When MoTe2 (P21/m) is measured, the formation enthalpy is -84 kJ/mol (powder, 298.15 K, quoted from O'Hare and Hope).
Q: What does PET-OMat-S (machine-learned potential) give for beta-molybdenum ditelluride (remark: doubtful: it includes the strain energy of another functional's geometry)?
A: The formation energy is -0.24 eV per atom.

Q: What does PBE+D3(BJ) give for an ultrathin sheet of AsSbI6 in R3, #146 (number of layers: 2)?
A: The mean distance to the nearest neighbour is 2.892 Å, the height between the outermost atoms is 10.21 Å and the mean spacing of the layers is 6.759 Å.

Task: estimate the r2SCAN meta-GGA result for an ordered Ga0.2Al0.8P0.8As0.2(11-20) slab in R3m, #160 (d_slab = 3.9 Å).
Answer: ionization potential 6.15 eV

Q: What does MACE-MPA-0 (machine-learned potential) give for NiTeSe in P3m1, #156?
A: The volume is 21.0 Å³ per atom.

Task: estimate the DFT-LDA result for the (10-10) surface of GaSe in P63/mmc (6.5 Å film).
Answer: density of states within about 0.2 eV of the Fermi level 0.355 states/eV per atom

Task: estimate the DFT (PBE) result for a ScNbCo2Sb2(11-20) slab in R3m, #160 (d_slab = 4.2 Å) (remark: doubtful: it includes the strain energy of another functional's geometry).
Answer: surface energy 1.52 J/m²

Task: estimate the DFT (PBEsol) result for tetratantalum hafnium pentacarbide (HfTa4C5) in C2/m, #12.
Answer: density of states within about 0.4 eV of the Fermi level 0.284 states/eV per atom

Task: estimate the r2SCAN meta-GGA result for a sheet of ZrNCl in R-3m (2 layers).
Answer: mean electron effective mass 0.54 electron masses

Q: What does DFT (PBEsol) give for the (11-20) surface of PdPtSbSn in P3m1 (8.2 Å film)?
A: The density of states within about 0.2 eV of the Fermi level is 0.565 states/eV per atom.

In experiments on TiO2 (phase not stated), the ionisation energy is 7.3 eV.
Task: estimate the HSE06 hybrid DFT result for the (11-20) facet of titanium dioxide (TiO2) in P6_222, #180 (d_slab = 6.7 Å).
Answer: ionization potential 7.90 eV

Task: estimate the DFT (PBE) result for the (11-20) surface of TaVC in P3m1 (4.5 Å film).
Answer: work function 3.71 eV

Q: What does HSEsol give for the (11-20) surface of Al3NPAs in P3m1 (5.5 Å film)?
A: The calculated smallest direct gap is 1.429 eV.